DFT results

At the MACE-MPA-0 (machine-learned potential) level, Na3Cu5O4 in Cm shows an E_form of -0.86 eV per atom.
According to PET-OMat-S (machine-learned potential), GdLaPd4 in F-43m (remark: without LO-TO splitting) has a highest phonon wavenumber at q = 0 (without LO–TO splitting) of 232 cm-1.
According to revPBE+D3, antifluorite Li2Te (-1.5% [001] uniaxial strain) has a mean atomic volume of 21.9 Å³/atom. As measured, unstrained Li2Te (Fm-3m) has a volume of 22.93 Å³/atom (diffraction).
At the PET-OMat-S (machine-learned potential) level, GeBiInTe4 in I-4m2 shows a wavenumber of the lowest-lying optical phonon at the Brillouin zone centre (negative if imaginary) of -102.7 cm-1.